Calculated properties

hexagonal V$_2$IrB$_6$ (P$\bar{6}$m2)
functional: PBE
formation energy from the elements: -0.48 eV per atom

trigonal TlSnSbSe$_3$ (P3m1)
functional: r²SCAN+rVV10
net magnetization: 0.00 μ_B/atom

Ba2BiNbO6 (R-3)
functional: r²SCAN
density: 7.08 g/cm³
energy above the lowest-energy combination of other phases: 22 meV atom⁻¹
E$_{coh}$: 5.68 eV per atom

B2 TiFe
functional: PBE
calculated bandgap: 0.00 eV
experiment: band gap = 0 eV (CsCl type, a metal, no gap)

Sr2FeO4 (Cmce), double counting: following, kelvin: 600
functional: PBEsol+DMFT at 600 K, paramagnetic
gap in the paramagnetic DMFT spectral function: 0.0 eV
maximum single-axis long-lived local moment of the paramagnetic phase from DMFT: 3.8 Bohr magnetons
largest equal-time local moment along one axis in DMFT: 3.93 Bohr magnetons

RbBeVS4 (I-4)
functional: r²SCAN
calculated smallest direct band-gap energy E$_g$,dir: 1.47 eV

rhombohedral BaFe(SO$_4$)$_2$ (R$\bar{3}$)
functional: r²SCAN+U
remark: the magnetic order is undecided
net magnetization: 0.33 μ_B/atom

monoclinic KCoSi$_2$O$_6$ (C2/c), NSP calculation
functional: r²SCAN
calculated smallest direct band-gap energy E$_g$,dir: 1.49 eV

orthorhombic Cs$_2$AuVS$_4$ (Fddd)
functional: r²SCAN+rVV10
first-step O$_2$ uptake by mass: 1.6 %

monoclinic Fe$_2$SbO$_6$ (C2/m)
functional: r²SCAN
density: 5.29 g/cm³
energy above the lowest-energy combination of other phases: 108 meV atom⁻¹
E$_{coh}$: 4.65 eV per atom
electronic DOS g(E$_F$): 0.12 per eV per atom

tetragonal Li$_2$CaN$_2$ (I4/mmm)
functional: r²SCAN
density: 2.85 g/cm³
energy above the lowest-energy combination of other phases: 179 meV atom⁻¹
E$_{coh}$: 3.40 eV per atom

CuAs2O4 (P42/mbc)
functional: r²SCAN
remark: the magnetic order is undecided
largest atomic magnetic moment: 0.69 Bohr magnetons
spontaneous magnetization: 0.11 T
experiment: saturation moment per atom = 0.15 μB (tetragonal trippkeite (schafarzikite type), 1.85 K, SQUID magnetization)

orthorhombic-II zirconia
functional: HSE06
calculated smallest direct band-gap energy E$_g$,dir: 4.44 eV
experiment: ZrO2 (monoclinic, P21/c): smallest direct gap = 5.3 eV (electron energy loss spectroscopy)

LuHfFe4 (F-43m)
functional: r²SCAN
largest atomic magnetic moment: 2.49 Bohr magnetons
spontaneous magnetization: 0.93 T
absolute spin polarisation at the Fermi level: 21 %

LiVO2 (P-6m2), no spin
functional: r²SCAN
density: 4.53 g/cm³
E$_{coh}$: 5.52 eV per atom
experiment: LiVO2 (R-3m): density = 4.4 g/cm³

orthorhombic Dy$_2$WOsB$_4$ (Pmn2$_1$)
functional: PBE
bulk modulus B$_0$: 200 GPa

hexagonal potassium hexafluorogermanate (P6$_3$mc)
functional: HSE06
calculated bandgap: 8.79 eV

cubic Tl$_2$SnF$_6$ (Fm$\bar{3}$m)
functional: r²SCAN+rVV10
volume: 17.3 Å³ per atom

monoclinic Hf$_2$Br$_6$Cl (C2), gap: HSE06, wavelength: 589, thickness: 500
functional: r²SCAN+rVV10 with independent particles and HSE06's gap, at long wavelengths
n(0) (IPA): 2.23
long-wavelength birefringence in the independent-particle approximation: 0.631

orthorhombic TlCrCl$_3$ (Imma)
functional: r²SCAN+rVV10
density: 5.09 g/cm³
energy above the lowest-energy combination of other phases: -14 meV atom⁻¹
E$_{coh}$: 3.40 eV per atom
electronic DOS g(E$_F$): 0.16 per eV per atom

tetragonal LiThGe (I4/mmm)
functional: r²SCAN
formation energy from the elements: -0.58 eV per atom

hexagonal Ba$_3$Ho$_4$O$_9$ (P$\bar{6}$)
functional: r²SCAN
volume: 17.2 Å³ per atom
experiment: Ba3Ho4O9 (R3): volume = 16.86 Å³/atom (diffraction)

monoclinic MgFe$_2$Mo$_2$O$_8$Cl$_2$ (C2/m)
functional: r²SCAN+U
density: 3.48 g/cm³
energy above the lowest-energy combination of other phases: 15 meV atom⁻¹

hexagonal Ni$_2$ZrSi (P6$_3$/mmc)
functional: r²SCAN+rVV10
remark: the magnetic order is undecided
net magnetization: 0.06 μ_B/atom

BiIrSe (P213), start: r²SCAN
functional: GW (G0W0@r²SCAN)
calculated bandgap: 1.17 eV

Ba2 Co1 Mo1 O6 (I4/mmm)
functional: r²SCAN
net magnetization: 0.00 μ_B/atom

LaAuIn (Pnma)
functional: r²SCAN
net magnetization: 0.00 μ_B/atom

LiH6AsO6 (P31c)
functional: r²SCAN+rVV10
density: 3.06 g/cm³
energy above the lowest-energy combination of other phases: 6 meV atom⁻¹
E$_{coh}$: 3.87 eV per atom

tetragonal RbInS$_2$ (I$\bar{4}$2d)
functional: r²SCAN+rVV10
volume: 29.4 Å³ per atom
experiment: RbInS2 (C2/c): volume = 29.33 Å³/atom (diffraction)

orthorhombic HfZr$_2$O$_2$ (Amm2)
functional: r²SCAN
volume: 15.0 Å³ per atom

hexagonal YAgAl (P$\bar{6}$2m)
functional: r²SCAN
volume: 21.3 Å³ per atom

Li2InSb (Fm-3m)
functional: r²SCAN+rVV10
density: 5.03 g/cm³
energy above the lowest-energy combination of other phases: 87 meV atom⁻¹
E$_{coh}$: 2.60 eV per atom
electronic DOS g(E$_F$): 0.02 per eV per atom